{"formula": "AlGaP2", "sg": "R3m, no. 160", "case": "germanium at the phosphorus position (next to 3 Al and 1 Ga), -2.4% biaxial strain in the (0001) plane (cubic {111}), 1 in 16 substituted", "xc": "PBEsol", "remark": "doubtful: the moment doesn't fit the electron count, so bands are partly filled on this k-mesh", "cell spin magnetic moment [Bohr magnetons]": 0.557, "largest local spin magnetic moment μ_spin [Bohr magnetons]": 0.128}
{"formula": "zinc-blende AlP", "sg": "F-43m", "experimental value": "band gap = 2.5 eV (300 K)", "xc": "revPBE", "calculated electronic band gap [eV]": 1.69}
{"formula": "ZnCdSe2(010) surface", "sg": "Pmc2_1, no. 26", "case": "slab thickness = 14.4 Å", "xc": "r2SCAN", "mean distance to the closest neighbouring atom [Å]": 2.498, "height difference between the highest and lowest nuclei in the film [Å]": 12.39, "shortest interatomic distance [Å]": 2.462}
{"formula": "Zn2SiO4", "sg": "Pbam, no. 55", "experimental value": "Zn2SiO4 (R-3): volume = 12.42 Å³/atom (diffraction)", "xc": "r2SCAN+D3(BJ)", "average volume per atom [Å³ per atom]": 9.0}
{"formula": "Ni2GeSi", "sg": "P21/m", "xc": "PBE", "average bond length from Ni to its 10 closest atoms [Å]": 2.543}
{"formula": "Y2TeO6", "sg": "R-3, no. 148", "case": "neutral native tellurium interstitial, 36-atom supercell", "xc": "PBEsol", "calculated max. energy gap near EF [eV]": 1.399, "calculated energy of the lowest unoccupied state relative to the highest occupied state [eV]": 1.399}
{"formula": "Rb2TeSe4", "sg": "C2/m, no. 12", "xc": "PBEsol", "remark": "doubtful", "average high-frequency dielectric constant": 9.182, "zero-frequency electronic refractive index (directional average)": 3.030}
{"formula": "Mg2SSe", "sg": "P3m1, no. 156", "case": "antimony at the selenium position, 1 out of 9", "xc": "PBE", "cell spin magnetic moment [Bohr magnetons]": 1, "largest local spin magnetic moment μ_spin [Bohr magnetons]": 0.258}
{"formula": "GaP", "case": "(110) film, about 10 Å thick, with As for the outermost P", "xc": "HSE06@PBE", "calculated electronic band gap [eV]": 1.41}
{"formula": "InS", "sg": "P6_3/mmc, no. 194", "case": "isolated sheet, layer number N = 1", "xc": "PBE+D3(BJ)", "ionization energy [eV]": 6.41}
{"formula": "BeGeAsP", "sg": "I2_12_12_1, no. 24", "xc": "PBEsol", "orientationally averaged effective hole mass (harmonic average) [mₑ]": 0.203, "Hill-averaged shear modulus GH [GPa]": 58.31, "VRH Young's modulus [GPa]": 141.7, "highest phonon frequency at q = 0 for the cell used in the calculation [cm-1]": 583.4, "Poisson's ratio νH in the Hill approximation": 0.215, "polycrystalline P-wave velocity [km s⁻¹]": 6.178}
{"formula": "tetragonal CrB", "experimental value": "CrB (orthorhombic, Cmcm): formation enthalpy = -75.4 kJ/mol, or -0.391 eV/atom", "xc": "LDA", "remark": "doubtful: it includes the strain energy of another functional's geometry", "formation energy from the elements [eV/atom]": -0.59}
{"formula": "Sb2S3", "sg": "C2/m, no. 12", "case": "isolated sheet, 2-layer stack", "xc": "PBE+D3", "conduction band minimum below the vacuum level [eV]": 4.70}
{"formula": "vacancy-ordered double perovskite SnCs2Cl6", "experimental value": "a = 10.381 Å (cubic)", "xc": "PBE", "unit cell dimension a [Å]": 10.71}
{"formula": "PbO-type FeTe", "experimental value": "a = 3.829, c = 6.288 Å (C38), density = 6.8 g/cm³", "xc": "rev-vdW-DF2", "unit cell dimension a [Å]": 3.616, "unit-cell parameter c [Å]": 6.474, "calculated density [g/cm³]": 7.198, "mean distance to the closest neighbouring atom [Å]": 2.566, "average layer-to-layer distance [Å]": 6.473}
{"formula": "TaYO4", "sg": "C2/m, no. 12", "xc": "MACE-MPA-0 (machine-learned potential)", "incompressibility [GPa]": 143}
{"formula": "AlGa5N4As2", "sg": "P3m1, no. 156", "case": "neutral arsenic-site vacancy (next to 3 Al and 1 Ga), 36-atom supercell", "xc": "LDA", "remark": "doubtful", "cell spin magnetic moment [Bohr magnetons]": 0.001, "largest local spin magnetic moment μ_spin [Bohr magnetons]": 0.000}
{"formula": "Zn2MgO3", "sg": "P3m1, no. 156", "case": "indium at the magnesium position (site 1 of 2), 1 out of 6", "xc": "PBE", "substitution energy [eV]": 3.46}
{"formula": "BiSbSn2O7", "sg": "Imma, no. 74", "xc": "BLYP", "remark": "doubtful: it includes the strain energy of another functional's geometry", "formation energy from the elements [eV/atom]": -1.31}
{"formula": "AgSrAs(11-20) surface", "sg": "P6_3/mmc, no. 194", "case": "slab thickness = 4.4 Å", "xc": "revPBE+D3(BJ)", "calculated electronic band gap [eV]": 0.75}
{"formula": "NbTe4", "sg": "P4/mcc", "experimental value": "volume = 27.67 Å³/atom (diffraction)", "xc": "PET-MAD-S 1.6 (machine-learned potential)", "average volume per atom [Å³ per atom]": 30.4}
{"formula": "Td-WTe2", "case": "neutral tellurium-site vacancy (site 1 of 4), 24-atom supercell, Te-rich conditions", "xc": "rev-vdW-DF2", "remark": "doubtful: it includes the strain energy of another functional's geometry", "E_form [eV]": 2.15}
{"formula": "Al2GaInSb4(010) surface", "sg": "Cm, no. 8", "case": "slab thickness = 6.6 Å", "xc": "r2SCAN", "conduction band minimum below the vacuum level [eV]": 4.67}
{"formula": "Pd", "experimental value": "volume = 14.71 Å³/atom (diffraction)", "xc": "SevenNet-0 (machine-learned potential)", "average volume per atom [Å³ per atom]": 15.5}